DFT results

Q: What does PBEsol give for the (010) surface plane of WTi (space group Cmmm, #65) (d_slab = 13.7 Å)?
A: The theoretical band gap Eg is 0.0 eV.

Q: What does HSE06@PBE give for rock-salt sodium bromide (space group Fm-3m, #225)?
A: The theoretical band gap Eg is 5.3 eV.
In experiments on it, the band gap is 7.1 eV.

Q: What does HSE06@PBE give for Mg2CdO3 (space group Immm)?
A: The theoretical band gap Eg is 3.2 eV.

Q: What does HSE06@PBE give for calcia (CaO)?
A: The theoretical band gap Eg is 5.6 eV.
In experiments on it, the band gap is 6.9 eV (direct, from optical data).

Q: What does HSE06 give for a (010)-oriented film of SiCO4 (≈8-Å-thick layer with the outermost O substituted by Se, indices in the ordered crystal's lattice basis)?
A: The theoretical band gap Eg is 3.6 eV.

Task: estimate the PBEsol result for a two-dimensional crystal of PtAsBr (space group P3m1, #156) (4L) (remark: doubtful: the gap is so narrow that the bands may be crossed or inverted).
Answer: theoretical band gap Eg 0.1 eV

Q: What does r2SCAN give for Zr2Hf2S5Se3 (space group Cm, #8)?
A: The theoretical band gap Eg is 0.7 eV.

Task: estimate the GLLB-SC result for a two-dimensional crystal of MoWSe2Te2.
Answer: theoretical band gap Eg 1.8 eV

Q: What does HSE06 give for the (110) surface plane of rock-salt lead monoselenide (d_slab = 11.0 Å)?
A: The theoretical band gap Eg is 0.5 eV.
As measured, bulk PbSe (cubic, Fm-3m) has a band gap of 0.27 eV (300 K).

Q: What does LDA give for a two-dimensional crystal of HfSSe (space group P-3m1, #164) (4L)?
A: The theoretical band gap Eg is 0.4 eV.

Q: What does PBE give for the (010) surface plane of GeC5Si2 (space group Cm, #8) (d_slab = 6.0 Å)?
A: The theoretical band gap Eg is 0.4 eV.

Q: What does HSE06@PBE give for a sheet of PtPdSe2S2 (space group Pc) (1 layer)?
A: The theoretical band gap Eg is 2.2 eV.

Q: What does PW91+SOC give for Si4Ge3C (space group P-43m, #215)?
A: The theoretical band gap Eg is 0.0 eV.

Task: estimate the PBE result for spinel ZnGa2O4 (space group Fd-3m).
Answer: theoretical band gap Eg 2.3 eV

Task: estimate the HSE06@PBE result for a two-dimensional crystal of GaAl2InSe6 (space group Cm, #8) (layer number N = 1).
Answer: theoretical band gap Eg 1.0 eV

Task: estimate the PBEsol+D3(BJ) result for defect chalcopyrite cadmium indium selenide.
Answer: theoretical band gap Eg 0.9 eV
In experiments on CdIn2Se4 (I-4), the band gap is 1.3 eV (β, indirect, absorption edge).